DFT results

According to rev-vdW-DF2, Pb2SSe [Amm2, No. 38] has a V/N of 27.4 Å3/atom.

According to CHGNet 0.3.0 (machine-learned potential), LiGePO5 [Pnma, No. 62] has a V/N of 10.3 Å3/atom.

At the PET-OMAD-S (machine-learned potential) level, Nb4Ta2C3 [C2/m] (remark: without LO-TO splitting) shows a top zone-centre optical mode of 656 cm^-1.

At the PBE0@PBE level, zircon-type yttrium arsenate [I41/amd, No. 141] (-0.8% uniaxial strain along [100]) shows a calculated lowest direct bandgap of 6.420 eV.

At the PBE+D3(BJ) level, ZnSn3O4 [I4mm, No. 107] (-2% uniaxial strain along [001]) shows a mean lateral strain ε_lat of 0.140 %.

At the PBE+D3(BJ) level, WNbS3Te [P3m1, No. 156] shows a V/N of 19.2 Å3/atom.

According to PBE, PbGeSi10 [Cm] (remark: doubtful: the gap is so narrow that the bands may be crossed or inverted) has a calculated lowest direct bandgap of 0.239 eV.

At the PBEsol level, Zn2SeTe [R3m, No. 160] (+3% uniaxial strain along [0001]) shows a V/N of 25.5 Å3/atom.

According to LDA, water [P42nm, No. 102] (+3.6% uniaxial strain along [001], other dimensions held) has a calculated VBM–CBM gap of 5.62 eV. In experiments on unstrained H2O (ice, P63/mmc), the optical gap is 7.4 eV (ultraviolet absorption edge).

At the r2SCAN level, LaScS3 [P3m1] (remark: doubtful) shows a hole effective mass (harmonic mean over directions) of 0.550 m_0.

At the HSEsol level, BaZn2CTe [P3m1, No. 156] shows a calculated VBM–CBM gap of 0.71 eV.

According to PBEsol, thorianite (thorium dioxide) (+1.8% shear strain between [001] and [110]) has a lowest zone-centre optic mode frequency (negative when imaginary) of 274.4 cm^-1.

At the PBE level, MoReS3Se [P-6m2, No. 187] (+3% biaxial strain in the (0001) plane) shows a density of electronic states g(E) within roughly 0.4 eV on either side of the Fermi level of 0.504 states/eV per atom.

According to PET-MAD-S 1.6 (machine-learned potential), Ba2Ag2CSe [P-6m2] (at 1.5 GPa) has a V/N of 24.5 Å3/atom.

According to rSCAN, CoNiAl2 [P4/mmm, No. 123] (at 6 GPa) has a calculated VBM–CBM gap of 0.00 eV.

At the PBE level, Co2Ni2Pb3Sb9 [Cm] shows a magnetic moment per atom of 0.00 μB/atom.

According to PBEsol, cerium hexaboride [Pm-3m, No. 221] has a magnetic moment per atom of 0.08 μB/atom.

According to PBEsol, ScInN2 [R-3m, No. 166] (-4.5% uniaxial strain along [0001]) has a strain energy of 23.85 meV atom⁻¹ and a uniaxial stress (+ tensile, − compressive) of -14.03 GPa.

At the r2SCAN+rVV10 level, TiMo2NbS8 [P3m1, No. 156] (+2% biaxial strain in the (0001) plane) shows a density of electronic states g(E) within roughly 0.4 eV on either side of the Fermi level of 0.303 states/eV per atom.

At the PBEsol level, Rb2PbO3 [Cmcm] (+1.6% uniaxial strain along [100]) shows a V/N of 20.4 Å3/atom. Measurements on unstrained Rb2PbO3 (Cmc21) find a volume of 20.34 Å³/atom (diffraction).

At the GFN1-xTB (tight binding) level, SnSi2 [Cm, No. 8] shows a bulk modulus of 75 GPa.

According to PW91, tetragonal lead titanate has a calculated lowest direct bandgap of 2.222 eV.

According to HSE06@PBE, Al2SeS [R3m, No. 160] has a calculated VBM–CBM gap of 2.07 eV.

At the GFN1-xTB (tight binding) level, Si5C [I-4m2, No. 119] (+1% uniaxial strain along [001]) shows a calculated VBM–CBM gap of 0.00 eV.

According to MACE-MPA-0 (machine-learned potential), Pb6HgZnSe8 [P2/m, No. 10] (-2.4% biaxial strain in the (001) plane) has a V/N of 29.1 Å3/atom.

According to PBE, zinc blende gallium antimonide [F-43m, No. 216] (remark: doubtful) has an empirical-model Hv of 4.158 GPa, a longitudinal sound velocity v_l (polycrystalline) of 3.925 km/s, a transverse wave speed c_T in a polycrystalline solid of 2.282 km/s and a Debye temperature from elastic constants of 242.4 K. Experimentally, it has a Knoop hardness of 450 kgf/mm² (300 K), a longitudinal speed of sound of 4.26 km/s (298 K), a transverse speed of sound of 2.52 km/s and a Debye temperature of 266 K (referred to 0 K).

According to PBEsol, WPtPd [Imm2] (-3.6% biaxial strain in the (001) plane, other dimensions held) has a density of electronic states g(E) within roughly 0.2 eV on either side of the Fermi level of 0.522 states/eV per atom, an average Fermi velocity of 5.440 10⁵ m/s, a strain energy of 95.23 meV atom⁻¹ and an average of the two in-plane principal stresses (tension taken as positive) of -31.59 GPa.

At the PBEsol level, stannite Cu2HgGeS4 [I-42m, No. 121] (+2.25% uniaxial strain along [110]) shows a strain energy of 2.451 meV atom⁻¹ and a uniaxial stress (+ tensile, − compressive) of 1.879 GPa.

According to Stillinger-Weber (force field), Cd5S2SeTe2 [R3m, No. 160] (+2% biaxial strain in the (0001) plane, other dimensions held) has a strain energy of 8.396 meV atom⁻¹ and an average of the two in-plane principal stresses (tension taken as positive) of 2.246 GPa.

At the GW (G0W0 from LDA) level, lonsdaleite silicon (+4.5% biaxial strain in the (0001) plane) shows a calculated VBM–CBM gap of 0.71 eV. In experiments on unstrained Si (4-layer polytype, P63/mmc), the band gap is 1.2 eV (optical transmission).

At the PBE+D3(BJ) level, Mg5Cd2O7 [C2/m, No. 12] (-3% biaxial strain in the (001) plane, other dimensions held) shows a calculated VBM–CBM gap of 1.90 eV.

According to PBEsol, indium [Cmce, No. 64] has a V/N of 28.3 Å3/atom. When In (I4/mmm) is measured, the volume is 26.02 Å³/atom (diffraction).